Calculated properties

Sn16(AsF3)(BF4)7F25 [Cm] | r²SCAN+rVV10 | volume 15 Å^3/atom
Ho2Rh3In [R-3m] | r2SCAN | volume 19 Å^3/atom
La2PdGa12 [P4/nbm] | r2SCAN | volume 20 Å^3/atom [observed: volume = 19.34 Å³/atom (diffraction)]
TmBi2O4Br [P4/mmm] | r2SCAN | volume 17 Å^3/atom [observed: volume = 16.95 Å³/atom (diffraction)]
Mg2HgZn2Se5 [I-4m2] | r2SCAN | volume 25 Å^3/atom
cubic SrVO3 [Pm-3m] | r2SCAN | volume 11 Å^3/atom [observed: volume = 11.35 Å³/atom (diffraction)]
Pb3SnTe4 [R3m], spin-unpolarized | HSEsol | volume 33 Å^3/atom
Bi3Nb12ReO36 [P1] | r2SCAN | volume 13 Å^3/atom
NbMnCo2 [Fm-3m] | r2SCAN | volume 13 Å^3/atom
Ca3NCl3 [I4132] | r2SCAN | volume 22 Å^3/atom
chalcopyrite ZnGeSb2 | HSE06+D3 | volume 27 Å^3/atom
PtCr7N16 [Amm2] | r2SCAN | volume 9 Å^3/atom
Ba2VO4 [P21/c] | r²SCAN+U+rVV10 | volume 17 Å^3/atom
Be8Ge8SbAs3P12 [C2] | r²SCANh | volume 18 Å^3/atom
Sr6In2O [Fm-3m] | r²SCAN+rVV10 | volume 33 Å^3/atom
Hf20Ag3PbSn12 [P-31m] | r2SCAN | volume 21 Å^3/atom
Y2Si3 [P-1] | r2SCAN | volume 20 Å^3/atom
monoclinic SiAs [C2/m] | optB86b-vdW | volume 23 Å^3/atom
BaCa3Zr4O12 [P4/mmm] | r2SCAN | volume 14 Å^3/atom
MgCl4 [R-3m] | r²SCAN+rVV10 | volume 26 Å^3/atom
GdCu5In [Pnma] | r2SCAN | volume 15 Å^3/atom
Ru16Si15Te [Fm-3m] | r2SCAN | volume 13 Å^3/atom
Ti5Al11 [P4mm] | r2SCAN | volume 16 Å^3/atom
defect chalcopyrite CdAl2Te4 [I-4] | HSE06+D3 | volume 31 Å^3/atom
Ag6In [R-3] | r2SCAN | volume 18 Å^3/atom
Li8Ta7WO24 [P1] | r2SCAN | volume 10 Å^3/atom
MnSn2O6 [P42/mnm] | HSE06 | volume 11 Å^3/atom
MgZn7In8P8S8 [P1] | HSE06 | volume 23 Å^3/atom
Ba4In2Te2Se5 [P4/mbm] | r²SCAN+rVV10 | volume 32 Å^3/atom
Ti4Ni2O [Fd-3m] | r2SCAN | volume 13 Å^3/atom [observed: volume = 12.98 Å³/atom (diffraction)]
Li3LaPd2 [C2/m] | r2SCAN | volume 19 Å^3/atom
MgZn2S3 [Cmc21] | r2SCAN | volume 21 Å^3/atom